First-principles data

Compound  Space group  Case  Theory  Remark  Result  measured
BaScAu2  P4/mmm  -  GGA-PBEsol  -  B_0 66 GPa  -
CdBe4S2Se3  Imm2  -3% uniaxial strain along [010]  PET-OMat-S (machine-learned potential)  -  cell volume per atom 17.9 Å³/atom  -
zinc-blende CdS  F-43m  -  AFQMC  -  cell volume per atom 24.9 Å³/atom  volume = 24.81 Å³/atom (diffraction)
Sc4Pd4AgAu3  Imm2  -  r²SCAN  -  enthalpy of formation -0.82 eV/atom  -
Ag2ScF5  Immm  -  PET-MAD-S 1.6 (machine-learned potential)  doubtful: the cell is unstable against strain in DFT  isotropic shear modulus μ (Hill approximation) 17.65 GPa; Young's modulus (Voigt–Reuss–Hill average) 47.82 GPa; VRH Poisson's ratio 0.355; longitudinal wave velocity of the polycrystalline aggregate 3.912 km s⁻¹; polycrystalline shear wave velocity 1.856 km s⁻¹; θ_D^el 255.5 K  -
Ta3VN2  P3m1  -  HSE  -  density of states within about 0.2 eV of the Fermi energy 0.364 states/eV per atom  -
BaCaSr2Au8  C2/m  -  r²SCAN  -  average bond length from Ba to its 12 closest atoms 3.422 Å; average bond length from Ca to its 12 closest atoms 3.336 Å  -
Hf4RuCo  I422  -  SOGGA  -  cell volume per atom 18.1 Å³/atom  -
Sc3HfTa2P6  C2/m  -  HSEsol  -  density of states within about 0.4 eV of the Fermi energy 0.273 states/eV per atom  -
spinel magnesium orthogermanate  -  +3% [001] uniaxial strain  vdW-DF2  -  lowest zone-center optical phonon frequency (negative if imaginary) 187.4 1/cm  -
Ru3As7P5  P1  -  HSE  -  calculated bandgap energy 1.45 eV  -
Sc2Si3  Fdd2  -  PET-OMAD-S (machine-learned potential)  -  enthalpy of formation -0.71 eV/atom  -
GaAsO4 (gallium(III) arsenate)  I-4  -  GGA-PBEsol  -  enthalpy of formation -1.54 eV/atom  GaAsO4 (P3121): formation enthalpy = -240.6 kcal/mol (298 K)
RbKS5  Cm  -  PET-OMat-S (machine-learned potential)  without LO-TO splitting  highest optical phonon frequency at Γ 488 1/cm  -
Pd2P  Fm-3m  cell parameters taken from Cu2P  r²SCAN  -  density of states within about 0.2 eV of the Fermi energy 0.563 states/eV per atom; Fermi velocity averaged over the Fermi surface 6.760 10⁵ m/s  -
InGaAl2Sb4  P-4m2  -  r²SCAN  -  B_0 50 GPa  -